At the SevenNet-0 (machine-learned potential) level, Zr3IrCoNiAl3 in P-62c shows a shear modulus (VRH average) of 21.42 GPa, an isotropic Young's modulus in the Voigt–Reuss–Hill (VRH) scheme of 61.12 GPa, a highest phonon frequency at q = 0 for the cell used in the calculation of 275.1 1/cm, an energy difference ΔE with respect to the P-6 ordered configuration of -7.219 meV atom⁻¹, a VRH Poisson's ratio of 0.426 and a speed of sound (longitudinal, polycrystalline) of 4.756 km/s.
According to HSE06+D3(BJ), C4H8N10S8 in P-1 has a CBM effective mass of 1.93 m_e.
According to MVS, Ga4B3As7 in R3 has a calculated E_g of 1.72 eV.
According to DFT (r2SCAN), CeCoSi in P4/nmm has a magnetic moment of 0.42 μ_B/atom.
At the DFT (r2SCAN) level, zinc-blende ZnS in F-43m shows a cell volume per atom of 19.5 Å^3/atom. Experiment gives it a volume of 19.84 Å³/atom (diffraction).
At the DFT (PBEsol) level, Cd2Hg3Se2TeS2 in Pm (at 4.5 GPa) shows a cell volume per atom of 25.9 Å^3/atom.
At the DFT (r2SCAN) level, SrAuGe3 in I4mm shows a bulk modulus B of 74 GPa.
According to DFT (LDA), MoOBr2 (molybdenum oxydibromide) in C2/m (+3.6% (100) biaxial strain) has a density of states within about 0.2 eV of the Fermi energy of 0.406 states/eV per atom, an E_strain of 44.82 meV atom⁻¹ and a mean in-plane stress (negative in compression) of 9.204 GPa.